Computed values

diamond (C) / SevenNet-l3i5 (machine-learned potential) / G_Hill: 380.2 GPa / Young's modulus E in the Hill approximation: 890.7 GPa / C11: 811.5 GPa / C12: 271.4 GPa / C44: 478.2 GPa / ν_VRH: 0.171; vs expt.: shear modulus = 535.7 GPa (diamond, 298 K, isotropic average), Young's modulus = 1200 GPa (diamond, 298 K), C11 = 1079 GPa (single crystal, 300 K), C12 = 124 GPa (diamond, single crystal, 298 K), C44 = 578 GPa (single crystal, 300 K), Poisson's ratio = 0.07 (diamond, CVD)
Ga5PSb4 [R3m] / PET-OMat-S (machine-learned potential) / G_Hill: 29.48 GPa / Young's modulus E in the Hill approximation: 73.37 GPa / C11: 90.91 GPa / C12: 28.75 GPa / C13: 22.43 GPa / C33: 101.5 GPa
face-centered cubic Ag / GFN1-xTB (tight binding) / G_Hill: 21.12 GPa / Young's modulus E in the Hill approximation: 59.65 GPa / C11: 131.0 GPa / C12: 104.4 GPa / C44: 28.79 GPa; vs expt.: shear modulus = 28.6 GPa, Young's modulus = 82.7 GPa (293 K, isotropic aggregate), C11 = 124 GPa (single crystal, 300 K), C12 = 92 GPa (cubic, 298 K), C44 = 46 GPa (fcc, single crystal)
Nb6PdPt [P4/mmm, no. 123] / PET-OMat-S (machine-learned potential) / G_Hill: 50.01 GPa / Young's modulus E in the Hill approximation: 137.6 GPa / C11: 256.5 GPa / C12: 136.6 GPa / C13: 159.2 GPa / C33: 231.1 GPa
dhcp Cu / SevenNet-l3i5 (machine-learned potential) / G_Hill: 42.92 GPa / Young's modulus E in the Hill approximation: 118.1 GPa / C11: 216.0 GPa / C12: 140.7 GPa / C13: 114.9 GPa / C33: 246.0 GPa; vs expt.: Cu (Fm-3m): shear modulus = 48 GPa (bulk), Young's modulus = 123 GPa (approximate)
YAu4Al8 [I4/mmm] / PET-OMat-S (machine-learned potential) / G_Hill: 25.62 GPa / Young's modulus E in the Hill approximation: 70.64 GPa / C11: 179.7 GPa / C12: 75.70 GPa / C13: 64.36 GPa / C33: 123.6 GPa
Cl2FLi3 [I4/mmm, no. 139] / DFT-PBEsol / G_Hill: 20.88 GPa / Young's modulus E in the Hill approximation: 50.47 GPa / C11: 74.10 GPa / C12: 12.37 GPa / C13: 16.56 GPa
AlO3V [R32, no. 155] / MACE-MPA-0 (machine-learned potential) / G_Hill: 82.00 GPa / Young's modulus E in the Hill approximation: 217.6 GPa / C11: 341.0 GPa / C12: 181.7 GPa / C13: 139.8 GPa / C33: 297.5 GPa